MEAM (force field) gives PtCu4 (R-3m) (+0.5% biaxial strain in the (0001) plane) a strain energy per atom of 0.545 meV per atom and an average in-plane stress (tensile positive) of 1.342 GPa. Tersoff (force field) predicts that 24R-SiC (R3m) (+2.4% uniaxial strain along [1-100]) has a strain energy per atom of 8.207 meV per atom and an applied uniaxial stress (σ > 0 for tension) of 10.54 GPa. Measurements on GaSe (phase not stated) find a formation enthalpy of -146.4 kJ/mol (298 K). DFT (LDA) gives δ-GaSe (remark: doubtful: it includes the strain energy of another functional's geometry) a heat of formation of -0.56 eV per atom. In the lab, H2CdO2 (P-3m1) shows a band gap of 4.45 eV (nanostructure, 40 nm, optical absorption). HSE06@PBE predicts that hexagonal H$_2$CdO$_2$ (ε$_{biax}$ = -2.4% in the (0001) plane) has a calculated band gap E$_g$ of 3.34 eV. DFT (PBEsol) gives M'-YTaO4 (P2/c) (+1% biaxial strain in the (010) plane) a harmonic mean of the directional hole effective masses of 1.905 m_0. DFT (LDA) predicts that Ge$_4$SSe$_2$Te (Pm) (-2% [010] uniaxial strain) (remark: doubtful) has a conduction-band effective mass of 0.41 m_0. DFT (PBEsol) predicts that a two-dimensional structure of Ti$_2$S$_3$Se has a mean nearest-neighbor separation of 2.414 Å, a thickness d from the bottommost to the topmost atom of 3.013 Å, a unit-cell edge length a of 3.378 Å, a unit cell dimension b of 5.857 Å and a mean bond length between the Ti site and its 6 nearest neighbours of 2.435 Å. DFT (PBEsol) predicts that Fe$_2$SeTe (C222) has a calculated band gap E$_g$ of 0.00 eV. DFT (r2SCAN) gives ZrCs$_2$Br$_3$I$_3$ (R3m) a calculated direct band gap of 2.352 eV. DFT (PBE) predicts that AuCoMn$_2$P$_2$ (Pmn2$_1$) has a DOS within ~0.4 eV of E$_F$ of 0.682 states/eV per atom, a degree of spin polarisation around E$_F$ of -7.28 % and a maximum local spin moment of 3.489 μ_B. DFT (PBE) predicts that AlInB$_2$N$_4$ (Pm) has a conduction-band effective mass of 0.32 m_0. Experiment gives unstrained Si3N4 (P31c) a volume of 10.49 Å³/atom (diffraction). GFN1-xTB (tight binding) gives alpha-Si3N4 (P31c) (-0.5% biaxial strain in the (11-20) plane) a cell volume per atom of 11.4 Å³/atom. DFT (PBEsol) predicts that InScYN$_3$ (I4mm) (remark: without LO-TO splitting) has an ω$_{max}$(Γ) of 577 cm⁻¹. DFT (PBE) gives the Tb-Ni-Pb compound Tb<sub>5</sub>NiPb<sub>3</sub> (P6<sub>3</sub>/mcm) a heat of formation of -0.53 eV per atom. PET-OMat-S (machine-learned potential) gives TiMo2CrB4 (Amm2) (-1% biaxial strain in the (100) plane) a strain energy per atom of 3.343 meV per atom and an average in-plane stress (tensile positive) of -5.580 GPa. DFT (PBE) gives Pb$_3$STe$_2$ (I4/mmm) a cell volume per atom of 32.8 Å³/atom.